CeNiSi2 (Cmcm, #63) was studied in r2SCAN, where its volume equals 17.1 Å³ per atom. Within r2SCAN, rhombohedral FLaO is found to have a volume of 15.9 Å³ per atom. Measurements on it find a volume of 15.96 Å³/atom (diffraction). AuNbZn (P63/mmc, #194) was studied in r2SCAN, where its volume equals 16.2 Å³ per atom. Within r2SCAN, Fe5Li3S8 (P1, #1) is found to have a volume of 19.6 Å³ per atom. Within r2SCAN+rVV10, BrH2O2Sc (P21/m, #11) is found to have a volume of 13.7 Å³ per atom. Within r2SCAN, SrU2O6 (P3112) is found to have a volume of 13.5 Å³ per atom. Eu2I6V (R-3, #148) was studied in PBE, where its volume equals 45.9 Å³ per atom. Cl2NbO (C2/m, #12) was studied in PBE, where its volume equals 24.1 Å³ per atom.